compound, space group, case, experimental value, functional, remark, result
TiNi2Ga, P4/mmm, -, TiNi2Ga (Fm-3m): volume = 12.71 Å³/atom (diffraction), DFT (r2SCAN), -, volume 12.7 Å³/atom
Pb4Cd2O4BrCl3, No. 1, -0.75% biaxial strain in the (010) plane, -, rVV10, -, mean electron mass 0.49 m_e
La2Sc2HfZrPt4, No. 21, +6.75% shear strain between [100] and [001], -, PET-MAD-S 1.6 (machine-learned potential), -, energy relative to the unstrained cell 11.26 meV/atom; shear stress 2.326 GPa
Ta3WB3, No. 160, at 3 GPa, -, DFT (PBEsol), -, density of states within about 0.2 eV of the Fermi level 0.422 states/eV per atom
Zn7STe6, No. 119, -, -, Stillinger-Weber (force field), -, bulk modulus 60 GPa
hexagonal SrNiO3, -, "+3% uniaxial strain along [1-100], other dimensions held", -, hybrid DFT (HSE06), -, mean distance to the nearest neighbour 2.019 Å; shortest distance from Sr to its first shell of neighbours 2.697 Å; longest distance from Sr to its first shell of neighbours 2.967 Å
YHfPt2, P4/mmm, -, -, revTPSS, -, mean Fermi velocity 4.537 10⁵ m/s
BeMg3S4, No. 121, on the lattice of BeCd3S4, -, DFT (PBEsol), -, bulk modulus 51 GPa
TiTaCo4Pt2, No. 25, -, -, BEEF-vdW, -, net moment 0.34 μB/atom
ordered Zn0.2Hg0.8S, No. 156, -, -, PET-OMAD-S (machine-learned potential), -, elastic constant C44 13.52 GPa; Poisson's ratio (Hill average) 0.380; longitudinal speed of sound in a polycrystal 3.357 km/s; transverse speed of sound in a polycrystal 1.475 km/s; elastic Debye temperature 171.8 K
Mn2IrO4, Cmmm, -, -, BLYP, -, net moment 1.26 μB/atom
Be2Zn5S4Se3, No. 160, -, -, hybrid DFT (HSE06), -, calculated smallest direct gap 3.132 eV
Sc3CoAg2, Cmmm, +2.4% biaxial strain in the (001) plane, -, DFT (r2SCAN), -, longest distance from Sc to its first shell of neighbours 3.518 Å; strain normal to the (001) plane -2.701 %
A15 V3Al, -, +1% biaxial strain in the (001) plane, -, DFT (r2SCAN), -, volume 13.7 Å³/atom
Rh2Ni4In7Sn, No. 6, -, -, PET-OMat-S (machine-learned potential), -, energy of formation -0.10 eV/atom
Ga2Al2NAs3, No. 115, +1.5% biaxial strain in the (001) plane, -, N12-SX, -, calculated smallest direct gap 1.405 eV; median energy of the optical transitions 5.323 eV
bcc K, -, -, volume = 75.62 Å³/atom (diffraction), DFT (PBEsol), doubtful, volume 68.2 Å³/atom
MnCo2Ni, I-4m2, on the lattice of WCo2Ni, -, DFT (r2SCAN), -, mean distance to the nearest neighbour 2.538 Å; mean distance from the Mn site to its 12 nearest neighbours 2.548 Å
Cu5Al2, No. 139, at 2.5 GPa, -, DFT (PBEsol), -, reflectance at 589 nm 65.53 %; refractive index at 589 nm 1.359; extinction coefficient at 589 nm 3.195; refractive index at 193 nm 1.260; extinction coefficient at 193 nm 1.948
SbN9, No. 148, -, -, DSH, -, calculated band gap 5.01 eV
Ti4Ru2CoCu, No. 38, -, -, optB88-vdW, -, density of states within about 0.2 eV of the Fermi level 0.749 states/eV per atom
Zn3Cu2O5, Immm, -, -, DFT (PBEsol), -, volume 10.0 Å³/atom
Rb2PbGe2Te4, No. 12, -, -, DFT (r2SCAN), doubtful, hole mass (harmonic mean over directions) 0.495 m_e
MoTe2, No. 187, at 2 GPa, -, rev-vdW-DF2, doubtful: two programs disagree under rev-vdW-DF2, hole mass (harmonic mean over directions) 2.177 m_e